Simulation summary

In experiments on KBiP2S6 (P21), the optical gap is 2.3 eV (give or take 0.1, at room temperature, by diffuse reflectance, on a powder). When KBiP2S6 (No. 4) is calculated with r2SCAN meta-GGA, the theoretical energy band gap is 2.53 eV. We ran HSE06 hybrid DFT on gamma-Be2(BO3)F and found that its theoretical energy band gap is 8.22 eV. When Ba3Co2F12 (No. 224) is calculated with HSE06 hybrid DFT, the theoretical energy band gap is 5.38 eV. When zirconium dibromide (No. 166) is calculated with HSE06 hybrid DFT, the theoretical energy band gap is 1.10 eV. We ran HSE06 hybrid DFT on Ag2MgSnSe4 (No. 82) and found that its theoretical energy band gap is 1.30 eV. When Sr2B6O11 (P2/c) is calculated with HSE06 hybrid DFT, the theoretical energy band gap is 6.75 eV. When NaC6 (No. 10) is calculated with r2SCAN meta-GGA, the theoretical energy band gap is 0.00 eV. In experiments on ZnGeP2 (I-42d), the band gap is 2.1 eV (single crystal, 300 K). We ran HSE06 hybrid DFT on ZnGeP2 (Pna21) and found that its theoretical energy band gap is 1.77 eV. When MgCoMo4O8 (F-43m) is calculated with r2SCAN meta-GGA, the theoretical energy band gap is 1.12 eV. When Y2Ti3O9 (No. 19) is calculated with r2SCAN meta-GGA, the theoretical energy band gap is 3.24 eV. When SiB6As (P-1) is calculated with HSE06 hybrid DFT, the theoretical energy band gap is 3.40 eV. We ran HSE06 hybrid DFT on Ru4Ga4Ge4Si (Cmce) and found that its theoretical energy band gap is 0.48 eV. We ran r2SCAN meta-GGA on HfNb4C4N (I4/mmm) and found that its theoretical energy band gap is 0.00 eV. We ran HSE06 hybrid DFT on LaCu2BS4 (No. 152) and found that its theoretical energy band gap is 2.27 eV. We ran HSE06 hybrid DFT on Ba3Ir2O9 (No. 167) and found that its theoretical energy band gap is 2.35 eV. We ran HSE06+D3 on ThOI2 (No. 194) and found that its theoretical energy band gap is 2.30 eV. When GeSi4O2S4 (No. 119) is calculated with QSGW, the theoretical energy band gap is 4.53 eV. We ran HSE06 hybrid DFT on Ba3PdO4 (No. 62) and found that its theoretical energy band gap is 3.52 eV. We ran r2SCAN+rVV10 on LaO(O2) (No. 63) and found that its theoretical energy band gap is 0.81 eV. We ran r2SCANh on Cs12Li5AuTa6O24 (No. 8) and found that its theoretical energy band gap is 4.84 eV. When Ga3B19N16 (No. 164) is calculated with r2SCAN meta-GGA, the theoretical energy band gap is 0.00 eV. Measurements on Sc2O3 (Ia-3) find a band gap of 6.0 eV (approximate). When cubic Sc2O3 (Ia-3) is calculated with r2SCANh, the theoretical energy band gap is 5.40 eV. When LuCuMgTe3 (No. 160) is calculated with HSE06 hybrid DFT, the theoretical energy band gap is 1.49 eV. In the lab, CaI2 (P-3m1) shows a band gap of 6.0 eV. When calcium iodide (No. 164) is calculated with r2SCAN+rVV10, the theoretical energy band gap is 3.90 eV. We ran HSE06 hybrid DFT on Ca2TaN3 (No. 36) and found that its theoretical energy band gap is 4.04 eV. We ran HSE06 hybrid DFT on PbSn5O12 (No. 65) and found that its theoretical energy band gap is 2.23 eV. We ran QSGW on HgZnSi2As4 (No. 82) and found that its theoretical energy band gap is 1.85 eV. We ran r2SCAN meta-GGA on CoPt3O6 (P21/m) and found that its theoretical energy band gap is 0.00 eV. When elpasolite Cs2KBiF6 is calculated with r2SCAN+rVV10, the theoretical energy band gap is 5.39 eV. When chalcopyrite BeSiAs2 is calculated with TASK, the theoretical energy band gap is 1.75 eV. We ran DD-r2SCANH on BeCo2O4 (Pnma) and found that its theoretical energy band gap is 3.20 eV. When YSc(BO3)2 (No. 148) is calculated with G0W0 with spin-orbit coupling, the theoretical energy band gap is 8.03 eV.